DFT results

When MoAg2O4 (Fd-3m) is measured, the optical gap is 3.38 eV (the highest of five samples, the lowest being 3.30 eV, at an unstated temperature, by diffuse reflectance, on a powder). At the r2SCAN meta-GGA level, spinel MoAg2O4 shows a computed energy gap of 2.4 eV.
According to HISS+SOC, a (100)-oriented tetragonal Al2CuAgSe4 surface (space group I-42m) (11.2 Å thick layer) has a computed energy gap of 1.7 eV.
At the ωB97X level, monoclinic Ag4SiGeS6 (space group P21) shows a computed energy gap of 7.0 eV.
Experimentally, MoWS2Se2 (alloy, P63/mmc) has an optical gap of 1.74 eV (nanostructure, UV-Vis absorbance). At the HSE12 level, an ultrathin sheet of orthorhombic MoWS2Se2 (space group Pmc21) (N = 2 layers) shows a computed energy gap of 2.0 eV.
According to HSE06 hybrid DFT, a film, in (001) orientation, of Al3Ga2Zr (ca. 12 Å thick, in the ordered crystal's own setting) has a computed energy gap of 0.0 eV.
According to r²SCAN+D3(BJ), monoclinic Mo2W3S5Se5 (space group Cm) has a computed energy gap of 1.1 eV.
At the HSE06 hybrid DFT level, monoclinic BeCd4STe4 (space group Cm) shows a computed energy gap of 1.3 eV.
At the BEEF-vdW level, monoclinic CuCdSr4P2As2 (space group Cm) shows a computed energy gap of 0.0 eV.
At the HSE06 hybrid DFT level, a (11-20)-oriented hexagonal Pd2AsTe surface (space group P-6m2) (7.9 Å thick layer) shows a computed energy gap of 0.0 eV.
According to r2SCAN meta-GGA, RbLiSnCl6 (space group P312) has a computed energy gap of 3.6 eV.
At the WC level, a (11-20)-oriented hexagonal AuBaO2 surface (space group P63/mmc) (10.5 Å thick layer) (remark: doubtful: a missing or small moment may come from starting with too little spin, or none) shows a computed energy gap of 0.0 eV.
According to HISS, cubic GaCuNiRh (space group F-43m) has a computed energy gap of 0.0 eV.